Crystal  Symmetry  Theory  Result  measured
PaCr2Se6  C2/m, No. 12  r2SCAN+rVV10  plasma frequency 1.40 eV; rms Fermi velocity 2.37 ×10⁵ m/s; resistivity times mean free path 62.8 ×10⁻¹⁶ Ω m²; lowest plasma frequency 0.97 eV; highest plasma frequency 1.90 eV; resistivity times mean free path along best axis 36.4 ×10⁻¹⁶ Ω m²  -
Cr2CuBiO8  I-4m2, No. 119  r2SCAN + SOC  valence spin splitting 5 meV; valence spin splitting coefficient α 0.07 eV Å; conduction spin splitting 34 meV  -
InBiNa2Br6  R3, No. 146  r2SCAN + SOC  valence spin splitting 17 meV; valence spin splitting coefficient α 0.24 eV Å; conduction spin splitting 92 meV; conduction spin splitting coefficient α 0.62 eV Å  -
PtY6Se4  Cmcm, No. 63  r²SCAN  energy of formation -1.74 eV/atom  -
La4Ir2Pt  I-42d  r²SCAN  elastic constant (C11) 112 GPa; elastic constant (C12) 46.1 GPa; elastic constant (C13) 50.0 GPa; elastic constant (C33) 112 GPa; elastic constant (C44) 13.2 GPa; elastic constant (C66) 11.1 GPa  -
InPtFeO6  P4_2nm, No. 102  r2SCAN+U  distance to the next valence band of its spin 0.00 eV  -
CrUP  P2_1/m, No. 11  r²SCAN  mean Bader charge (U) 0.86 e; mean Bader charge (Cr) 0.63 e; mean Bader charge (P) -1.49 e  -
barium magnesium carbonate  R-3, No. 148  r²SCAN  shear modulus 35.0 GPa; Young's modulus 91.3 GPa; Poisson ratio 0.30; density 3.84 g/cm³; hydrostatic bulk modulus 66.6 GPa; universal anisotropy index 3.0  BaMg(CO3)2 (R-3c): bulk modulus 66.2 GPa (single crystal, single-crystal X-ray diffraction in a diamond-anvil cell); BaMg(CO3)2 (norsethite): density 3.837 g/cm³
ZnFe2Ti2  Immm, No. 71  r²SCAN  interband ε2 (3 eV) 22; interband ε2 (5 eV) 7.3  -
3R-cuprous ferrite  -  r2SCAN+U shifted to the HSE06 gap  refractive index at 589 nm (across c) 3.59; refractive index at 589 nm (along c) 3.35  -
Y4Ag3  I4/mmm  r²SCAN  wavelength (dip in reflectance) 520 nm; reflectance (dip in reflectance) 46 %  -
LiAsI4  C2/c, No. 15  r2SCAN+rVV10  mean Bader basin volume (Li) 4.2 Å³; mean Bader basin volume (As) 18.8 Å³; mean Bader basin volume (I) 45.4 Å³  -
Al2IrMg  Cmcm, No. 63  r²SCAN  field gradient Vzz (Mg) -2.90 ×10²¹ V/m²; field gradient's asymmetry (Mg) 0.95; quadrupole coupling size (Mg) 14.0 MHz; highest NQR line (Mg) 3.72 MHz; field gradient Vzz (Al) 2.67 ×10²¹ V/m²; field gradient's asymmetry (Al) 0.32  -
GaGdRb2Si4O12  C2/c, No. 15  r²SCAN  electron density of states mass 0.54 m_e; effective density of conduction states at 300 K 1e+19 per cm³; distance to the next conduction band of its spin 0.23 eV; hole mass 16 m_e; hole density of states mass 11 m_e; effective density of valence states at 300 K 8.7e+20 per cm³  -
GaFeRh2  P4/mmm, No. 123  r²SCAN  log moment slope with log volume 0.41; hydrostatic bulk modulus 214 GPa  -
SnGa5Ba5  P-6m2, No. 187  r²SCAN  mean Bader basin volume (Ba) 30.6 Å³; mean Bader basin volume (Ga) 26.4 Å³; mean Bader basin volume (Sn) 60.1 Å³  -
Sn6NiLu2  Cmmm, No. 65  r²SCAN  quadrupole coupling size (Ni) 8.27 MHz; highest NQR line (Ni) 4.13 MHz  -
MnZnF4  P2_1/c, No. 14  r2SCAN+U  net moment 0.00 μB/atom  -
CsTlGeSeS2  C2/m  r2SCAN+rVV10  mean Bader charge (Cs) 0.82 e; mean Bader charge (Tl) 0.58 e; mean Bader charge (Ge) 1.30 e; mean Bader charge (Se) -0.82 e; mean Bader charge (S) -0.94 e  -
IrCu3  P4/nmm  r²SCAN  plasma frequency 5.66 eV; rms Fermi velocity 6.18 ×10⁵ m/s; resistivity times mean free path 11.0 ×10⁻¹⁶ Ω m²; lowest plasma frequency 4.74 eV; highest plasma frequency 6.07 eV; resistivity times mean free path along best axis 9.64 ×10⁻¹⁶ Ω m²  -
Cr2YSiC  Cmcm, No. 63  r²SCAN  states at the Fermi level 0.41 per eV per atom  -
Rh2HfIn  I4/mmm  r²SCAN  mean interband ε2 from 800 to 2500 nm 16  -
In3Zr4Hf2N3  C2/c, No. 15  r²SCAN  mean Bader basin volume (Hf) 14.9 Å³; mean Bader basin volume (Zr) 14.8 Å³; mean Bader basin volume (In) 26.8 Å³; mean Bader basin volume (N) 12.4 Å³  -
Mo2CrLiO8  P-1, No. 2  r2SCAN+U  electrons per atom (filled shells, Cr 3d) 4.0; band centre from the valence band top (filled shells, Cr 3d) -2.22 eV; electrons per atom (filled shells, Mo 4d) 3.4; band centre from the valence band top (filled shells, Mo 4d) -4.64 eV; electrons per atom (filled shells, O 2p) 4.8; band centre from the valence band top (filled shells, O 2p) -3.12 eV  -
MnCdTl2F6  Fm-3m, No. 225  r2SCAN+U  distance to the next valence band of its spin 0.31 eV  -
C6H12CaO12Zn  C2/c, No. 15  r2SCAN+rVV10  electrons per atom (filled shells, Zn 3d) 10; band centre from the valence band top (filled shells, Zn 3d) -3.46 eV; electrons per atom (filled shells, H 1s) 0.4; band centre from the valence band top (filled shells, H 1s) -5.81 eV; electrons per atom (filled shells, C 2p) 2.2; band centre from the valence band top (filled shells, C 2p) -5.19 eV  -
Ni6BAs2  P-62m, No. 189  r²SCAN  states at the Fermi level per eV per atom of its element (Ni 3d) 0.26; states at the Fermi level per eV per atom of its element (B 2p) 0.081; states at the Fermi level per eV per atom of its element (As 4s) 0.064; states at the Fermi level per eV per atom of its element (As 4p) 0.19  -
Ir3VLa2P4  P-4m2, No. 115  r²SCAN  states at the Fermi level 0.37 per eV per atom  -
vanadium(III) oxide  Pbca, No. 61  r2SCAN+U  electrons per atom (filled shells, V 3d) 3.1; band centre from the valence band top (filled shells, V 3d) -2.61 eV; electrons per atom (filled shells, O 2p) 5.0; band centre from the valence band top (filled shells, O 2p) -4.75 eV  -
Ir3Fe  P6_3/mmc, No. 194  r²SCAN  sizes of spin moments (with spin-orbit coupling, Fe) 3.15 μB  -
Ag2LiPS4  I-42m, No. 121  r²SCAN  mean electron mass 0.40 m_e  -
IrRhY2B2N2  P-4m2, No. 115  r²SCAN  mean Bader charge (Y) 1.97 e; mean Bader charge (Rh) -0.49 e; mean Bader charge (Ir) -0.84 e; mean Bader charge (B) 0.79 e; mean Bader charge (N) -2.10 e  -